As measured, undoped Cu3PSe4 (Pmn21) has a band gap of 1.35 eV (optical band gap). When Hf replacing Cu (site 1 of 2) in enargite-type copper selenophosphate (1 in 12) is calculated with DFT-PBEsol, the calculated largest E_g near the Fermi energy is 0.228 eV and the calculated energy separation between the highest filled and lowest empty states is 0.000 eV.

When Cl replacing Se in orthorhombic LiH2SeI (Pmma) (1 in 8) is calculated with DFT-PBEsol, the calculated largest E_g near the Fermi energy is 0.843 eV and the calculated energy separation between the highest filled and lowest empty states is 0.000 eV.

When Gd replacing Y in rhombohedral Sr3YRhO6 (R-3c) (1 in 4) is calculated with DFT-HSE06, the calculated largest E_g near the Fermi energy is 4.070 eV, the calculated energy separation between the highest filled and lowest empty states is 4.070 eV, the total spin magnetic moment of the cell is 7 μ_B and the largest local spin magnetic moment μ_spin is 6.928 μ_B.

When monoclinic NaSc7C6 (P21) (far pair) is calculated with DFT-HSE06, the calculated largest E_g near the Fermi energy is 0.888 eV and the calculated energy separation between the highest filled and lowest empty states is 0.000 eV.

In the lab, undoped MgSiP2 (chalcopyrite, I-42d) shows a band gap of 2.34 eV (UV-vis-NIR transmittance). When Cu replacing Mg in chalcopyrite magnesium silicon phosphide (1 in 16) is calculated with DFT-HSE06, the calculated largest E_g near the Fermi energy is 1.066 eV, the total spin magnetic moment of the cell is 1 μ_B and the largest local spin magnetic moment μ_spin is 0.286 μ_B.

Experimentally, In0.5Al0.5P (zincblende random alloy, F-43m) has a smallest direct gap of 2.6 eV (film, low-temperature optical absorption). We ran DFT-r2SCAN on Cd replacing In (site 1 of 2) in orthorhombic ordered In0.5Al0.5P (Aem2) (1 in 8) and found that its calculated largest E_g near the Fermi energy is 1.734 eV and its calculated energy separation between the highest filled and lowest empty states is 0.000 eV.

When triclinic AgTlSn2Cl6 (P1) is calculated with DSH, the calculated largest E_g near the Fermi energy is 4.199 eV and the calculated energy separation between the highest filled and lowest empty states is 4.199 eV.

We ran DFT-HSE06 on As replacing S (site 3 of 3) in rhombohedral TiSn3S7Se (R3m) (1 in 14) and found that its calculated largest E_g near the Fermi energy is 0.876 eV and its calculated energy separation between the highest filled and lowest empty states is 0.000 eV.

In experiments on undoped CuInS2 (chalcopyrite, I-42d), the band gap is 1.5 eV. When Bi replacing Cu in roquesite (copper indium sulfide) (1 in 8) is calculated with LC-ωPBE, the calculated largest E_g near the Fermi energy is 5.458 eV and the calculated energy separation between the highest filled and lowest empty states is 5.458 eV.

When monoclinic CsCr5S8 (C2/m) is calculated with DFT-HSE06 (remark: not the ground state), the calculated largest E_g near the Fermi energy is 1.654 eV, the calculated energy separation between the highest filled and lowest empty states is 1.654 eV and the largest local spin magnetic moment μ_spin is 3.100 μ_B.

When monoclinic AsSe2 (C2/m) is calculated with PBEsol0, the calculated largest E_g near the Fermi energy is 1.568 eV and the calculated energy separation between the highest filled and lowest empty states is 1.568 eV.

Experiment gives Ag2SnSe3 (phase not stated) a band gap of 0.81 eV (293 K, photoelectric measurements). We ran DFT-r2SCAN on Ag2SnSe3 (Cm) and found that its calculated largest E_g near the Fermi energy is 0.204 eV and its calculated energy separation between the highest filled and lowest empty states is 0.204 eV.

We ran DFT-HSE06 on V substituting for Zn in CdZnTe2 (P3m1) (1 in 9) (remark: doubtful) and found that its calculated largest E_g near the Fermi energy is 1.118 eV.

We ran DFT-HSE06 on In substituting for P (site 2 of 5) in BeP2 (C2/c) (1 in 32) and found that its calculated largest E_g near the Fermi energy is 0.702 eV and its calculated energy separation between the highest filled and lowest empty states is 0.702 eV.

When a neutral In antisite on the Se site (site 2 of 3) in a sheet of In8Te2Se3S3 (32-atom cell) is calculated with DFT-HSE06 (remark: doubtful: the run may have ended in a false, metastable or unconverged electronic or spin state), the calculated largest E_g near the Fermi energy is 0.520 eV, the total spin magnetic moment of the cell is 0.000 μ_B and the largest local spin magnetic moment μ_spin is 0.000 μ_B.

When In5Al2As7 (I-4m2) is calculated with DFT-HSE06, the calculated largest E_g near the Fermi energy is 0.939 eV and the calculated energy separation between the highest filled and lowest empty states is 0.939 eV.